compound & space group & case & theory & remark & result & lab value \\
\hline
AsBSnTi$_{6}$ & No. 174 & no spin & r2SCAN & - & density 5.77 g/cm³; cohesive energy 5.15 eV/atom; states at Fermi level 0.483 per eV per atom & - \\
CuLiO6Ru2 & Immm & - & r2SCAN & the magnetic order is undecided & largest atomic moment 1.19 μB; magnetisation 0.47 T; size of the spin polarisation at Fermi level 89 %; lead of parallel spins over the best other order 2 meV per magnetic atom & - \\
Ag$_{2}$BaSe$_{2}$ (silver barium selenide) & No. 139 & - & HSE06 & - & computed least direct gap 1.64 eV & - \\
LiCeSn & P63mc & - & r2SCAN & - & volume 26.4 Å³/atom & LiCeSn (F-43m): volume = 26.97 Å³/atom (diffraction) \\
Co$_{4}$Fe$_{5}$Ge$_{3}$O$_{16}$ & No. 8 & - & r2SCAN+U & the magnetic order is undecided & magnetic moment 0.86 μB/atom & - \\
CaTiF$_{5}$ (calcium titanium fluoride) & No. 15 & - & r2SCAN+U & the magnetic order is undecided & magnetic moment 0.14 μB/atom & - \\
Zr-Nb-Cd-Al compound Zr$_{3}$NbCdAl$_{2}$ & No. 47 & - & r2SCAN & - & formation energy -0.36 eV/atom & - \\
MnO$_{3}$Si & No. 20 & - & r2SCAN+U & - & density 3.12 g/cm³ & MnO3Si (rhodonite, P-1): density = 3.67 g/cm³ (single crystal, natural mineral, may contain Ca) \\